With LDA, we obtain for the (100) surface of Ga2S3 (Imm2) (5.4 Å film) an E$_{surf}$ of 0.7 J/m^2.
Calculations on a 2D form of Cl$_{4}$Hf$_{3}$N$_{4}$Zr (Cm) (1 monolayer) with PBE+D3(BJ) yield an electron affinity (EA) of 4.4 eV.
Calculations on a Ge dopant on a Ga site in ordered Sc$_{0.5}$Ga$_{0.5}$N (R$\bar{3}$m) (1 of 7 replaced) with HSE06 yield a theoretical max. energy gap near E$_{F}$ of 2.546 eV and a theoretical E$_{gap}$ (HOMO-LUMO) of 0.000 eV.
With PBEsol, we obtain for Fe$_{4}$GeO$_{8}$Zn (F$\bar{4}$3m) (remark: doubtful) an average DOS within approximately ±0.4 eV of the Fermi level of 0.493 states/eV per atom, a spin polarization near the Fermi level of -56.74 % and a formation energy referenced to the Fd$\bar{3}$m phases of GeFe$_{2}$O$_{4}$ and ZnFe$_{2}$O$_{4}$ of -12.60 meV/atom.
Calculations on the neutral Te vacancy (site 6 of 7) in BiGeSb$_{3}$Te$_{7}$ (P3m1) (simulation box of 36 atoms) with rev-vdW-DF2 yield a theoretical max. energy gap near E$_{F}$ of 0.231 eV and a theoretical E$_{gap}$ (HOMO-LUMO) of 0.231 eV.
With PBEsol, we obtain for a (100) film of Pt2NiTe3 (about 8 Å thick (on the ordered crystal's own axes), with Se for the outermost Te) a workfunction of 4.9 eV.
Calculations on the (001) surface of bcc Fe (Im-3m) (7.1 Å film) with LDA yield a magnetic moment per atom of 2.6 μB/atom.
With r²SCAN, we obtain for the (110) surface of Rb2ClBr (P4/mmm) (8.7 Å film) an electron affinity (EA) of 1.0 eV.
Calculations on a neutral N vacancy (site 2 of 2) in β-Si3N4 (P63/m) (42-atom cell) with r²SCAN yield a mean outward NN displacement Δr around the defect of -0.078 Å and a largest atomic shift in the host crystal of 0.078 Å.
With HSE06, we obtain for the neutral H vacancy (site 2 of 2) in H$_{2}$KNaS$_{2}$ (Pm) (simulation box of 36 atoms) a theoretical max. energy gap near E$_{F}$ of 2.481 eV, a theoretical E$_{gap}$ (HOMO-LUMO) of 1.510 eV, a net magnetic moment of the simulation cell (spin only) of 1 μ_B and a largest on-site spin moment of 0.686 μ_B.
Calculations on Rb4SrMgZn2F12 (I4/mmm) with PBEsol (remark: doubtful) yield a hole eff. mass (directional harmonic avg.) of 1.367 m_e.
Calculations on a (110)-oriented L10 NiPt surface (5.7 Å thick) with WC yield a magnetic moment per atom of 0.6 μB/atom.
Calculations on a Bi dopant on a Mo site (site 2 of 2) in Mo$_{3}$NbSe$_{8}$ (Imm2) (1 of 6 replaced) with r2SCAN+rVV10 (remark: doubtful: the average over energy may be far from the value at the Fermi level itself, and can even change the other way) yield an average DOS within approximately ±0.4 eV of the Fermi level of 0.277 states/eV per atom.
With r²SCAN, we obtain for a (100)-oriented Na$_{6}$O$_{5}$Pb surface (I4mm) (11.7 Å thick) an electron affinity (EA) of 3.5 eV.
Calculations on an O dopant on a N site (site 2 of 3) in HfN$_{3}$TiZr (C2) (1 of 15 replaced) with LDA yield an average DOS within approximately ±0.4 eV of the Fermi level of 0.393 states/eV per atom.
With TPSS, we obtain for PtSSe (P2$_{1}$/c) (remark: doubtful: it includes the strain energy of another functional's geometry) an E$_{form}$ of -0.2 eV atom⁻¹.
Calculations on a (100)-oriented ordered AlP$_{0.6}$As$_{0.4}$ surface (Imm2) (3.9 Å thick) with HSE06@PBE yield an E$_{vac}$ − E$_{VBM}$ of 6.3 eV.
Calculations on a 2D form of BiITe (P6$_{3}$mc) (number of layers: 2) with r2SCAN+D3(BJ) (remark: doubtful) yield an electron affinity (EA) of 3.9 eV.
Calculations on a sheet of rhombohedral BiI3 (R-3) (2 layers) with PBE+D3(BJ) yield an electron affinity (EA) of 3.9 eV.
Calculations on N$_{8}$Si$_{3}$Zr$_{3}$ (R$\bar{3}$m) with rSCAN yield a theoretical electronic band gap of 0.0 eV.
With PBE, we obtain for a (100)-oriented Ag$_{3}$PS$_{4}$ surface (Pmn2$_{1}$) (3.8 Å thick) an electron affinity (EA) of 3.7 eV.
With PBEsol, we obtain for the neutral N vacancy (site 7 of 8) in ordered Si$_{1.5}$Ge$_{1.5}$N$_{4}$ (Pm) (simulation box of 28 atoms) (remark: doubtful) a net magnetic moment of the simulation cell (spin only) of 0.333 μ_B and a largest on-site spin moment of 0.129 μ_B.
Calculations on a Si dopant on an In site in ordered Sc$_{0.6}$In$_{0.4}$N (R$\bar{3}$m) (1 of 6 replaced) with PET-OMat-S (machine-learned potential) yield a substitutional energy of -0.5 eV.
As measured, BiFeO3 (R3c) has an ordered moment of 4.11 μB (rhombohedrally distorted perovskite, single crystal, for Fe). With r²SCAN, we obtain for alpha-BiFeO$_{3}$ (remark: not the ground state) a largest on-site spin moment of 4.129 μ_B.